Crystal, Space group, System, Theory, Remark, Result, experiment
cubic ordered Zr0.75Ti0.25NiGe, "P-43m, cubic", -, DFT-r2SCAN, -, formation enthalpy -0.82 eV atom⁻¹, -
orthorhombic BiIn4Ag2SbTe4, "C222, orthorhombic", -, DFT (LDA), -, Debye temperature from elastic wave velocities 167.8 K, -
tetragonal ScBaP, "P4/nmm, tetragonal", "(101) surface, d_slab = 7.8 Å", DFT-r2SCAN, -, D(E) averaged from about 0.2 eV below to about 0.2 eV above E_F 1.244 states/eV per atom, -
L12-ordered Pt3Co, -, -, BEEF-vdW, -, D(E) averaged from about 0.4 eV below to about 0.4 eV above E_F 1.295 states/eV per atom; near-E_F spin polarization -42.45 %; highest spin magnetic moment among all atomic sites 1.993 Bohr magnetons, "ordered moment = 1.64 μB (for Co, polarized neutron diffraction)"
trigonal Ir2Ba4O9, "P-3m1, trigonal", -, DFT-PBEsol, -, calculated bandgap 0.00 eV, -
monoclinic TaOI2, "C2/m, monoclinic", "freestanding sheet, number of layers: 2", rVV10, -, valence band maximum below the vacuum level 5.12 eV, -
tetragonal PtCs2F4Cl2, "I4/mmm, tetragonal", "(100) surface, d_slab = 13.9 Å", DFT (LDA), -, EA 4.79 eV, -
NiCo2Ta, -, "film with its surfaces parallel to the (0001) planes, ~12 Å thick, indexed on the ordered crystal's axes", DFT-r2SCAN, -, total magnetic moment per atom 0.28 μ_B/atom, -
tetragonal AuPt3, "P4/mmm, tetragonal", "(110) surface, d_slab = 7.9 Å", PET-OMat-S (machine-learned potential), -, E_surf 1.61 J m-2, -
triclinic ordered Al0.75Ga0.25BiS2, "P-1, triclinic", -, DFT-r2SCAN, doubtful: it includes the strain energy of another functional's geometry, mixing energy relative to AlBiS2 and GaBiS2 in the C2/c structure 0.587 meV per atom, -
trigonal Cu2Ni3Ru, "P3m1, trigonal", "(11-20) surface, d_slab = 3.8 Å", DFT-r2SCAN, -, D(E) averaged from about 0.2 eV below to about 0.2 eV above E_F 0.793 states/eV per atom; near-E_F spin polarization -50.38 %; highest spin magnetic moment among all atomic sites 1.551 Bohr magnetons, -
Ca5MgTe5S, Cm, -, DFT-r2SCAN, -, formation enthalpy -1.81 eV atom⁻¹, -
La6Sn2NO, Fm-3m, "C substituting for N, 1 in 4", mBEEF, doubtful: it includes the strain energy of another functional's geometry, energy of substitution 2.39 eV, -
rhombohedral B5SbAs4, "R3m, rhombohedral", "(11-20) surface, d_slab = 5.2 Å", DFT-PBEsol, -, work function φ 5.43 eV, -
triclinic Ga3LaMg9, "P-1, triclinic", "In at the Mg position (12-fold site), sublattice concentration 1/18", DFT-r2SCAN, -, D(E) averaged from about 0.4 eV below to about 0.4 eV above E_F 0.381 states/eV per atom, -
tetragonal Au2YbSi2, "I4/mmm, tetragonal", "(100) surface, d_slab = 8.5 Å", DFT-PBEsol, doubtful, D(E) averaged from about 0.2 eV below to about 0.2 eV above E_F 1.325 states/eV per atom, -
trigonal ordered Ba0.5Sr0.5ZnSi0.5Sn0.5, "P3m1, trigonal", "(11-20) surface, d_slab = 6.7 Å", DFT-r2SCAN, -, average nearest-neighbor distance ⟨d_NN⟩ 2.746 Å; slab thickness between the outermost nuclei 5.108 Å; shortest nearest-neighbor distance 2.368 Å, -
Ti4AuGaC2, P-6m2, -, DFT-PBEsol, -, formation enthalpy -0.77 eV atom⁻¹, -
Pd2AgSn, Fm-3m, "(110) surface, 6.8 Å film", r2SCAN+SOC, -, work function φ 4.61 eV, -
monoclinic ordered In0.375Al0.625P0.75Sb0.25, "Cm, monoclinic", "neutral Sb antisite on the In site (site 3 of 3), 48 atoms/cell", r2SCAN+SOC, -, D(E) averaged from about 0.4 eV below to about 0.4 eV above E_F 0.075 states/eV per atom, -
1T-TiS2, P-3m1, "Br substituting for S, 1 in 18", PET-MAD-S 1.6+D3(BJ) (machine-learned potential), -, energy of substitution -0.52 eV, -
ordered Hf0.8Zr0.2Se1.6Te0.4, -, "neutral missing Se atom (site 8 of 8) in a sheet, vs. pure elements, 30 atoms/cell", MS1, doubtful: it includes the strain energy of another functional's geometry, energy of formation 3.32 eV, -
tetragonal Al3AgNi2, "P4/mmm, tetragonal", "(110) surface, d_slab = 10.2 Å", DFT-r2SCAN, -, average nearest-neighbor distance ⟨d_NN⟩ 2.487 Å; slab thickness between the outermost nuclei 8.297 Å; shortest nearest-neighbor distance 2.359 Å, -
tetragonal PdMoTiHf, "P4mm, tetragonal", "(110) surface, d_slab = 9.1 Å", DFT-HSE06, -, calculated bandgap 0.00 eV, -